Simulation summary

| formula | symmetry | case | method | mean atomic volume [Å³ per atom] | measured |
|---|---|---|---|---|---|
| Cu3Au-type Pt$_{3}$V | - | - | GGA-PBEsol | 14.5 | volume = 14.49 Å³/atom (diffraction) |
| HfPd2Cu | P4/mmm | - | PET-OMAD-S (machine-learned potential) | 15.1 | - |
| B11 CuTi | - | biaxial ε$_{∥}$ = -1.5%, (110) plane | HSE | 13.9 | unstrained CuTi (P4/nmm): volume = 14.22 Å³/atom (diffraction) |
| CoIrRuNb | Pmmm | - | vdW-DF3-opt2 | 13.8 | - |
| AlIn$_{4}$AsSb$_{4}$ | R3m | - | SOGGA | 31.9 | - |
| In$_{5}$NSb$_{4}$ | I$\bar{4}$ | - | HSE | 29.8 | - |
| Cu$_{4}$S$_{3}$O | I$\bar{4}$2m | at 2.5 GPa | MS1 | 15.5 | - |
| PtPd$_{3}$As$_{8}$ | R$\bar{3}$ | - | PET-OMAD-S (machine-learned potential) | 17.9 | - |
| NbSi$_{2}$C$_{3}$ | I$\bar{4}$m2 | - | MS1 | 11.7 | - |
| Au$_{2}$ThAg$_{2}$Se$_{4}$ | C2/m | - | r²SCAN | 22.9 | - |
| Cu$_{4}$AgLi$_{5}$ | Cmmm | uniaxial strain ε = -2.25% along [100] | HSE12 | 14.2 | - |
| beta-Zn$_{2}$P$_{2}$O$_{7}$ | C2/m | - | r²SCAN | 10.8 | Zn2P2O7 (C2/c): volume = 11.02 Å³/atom (350 K, diffraction) |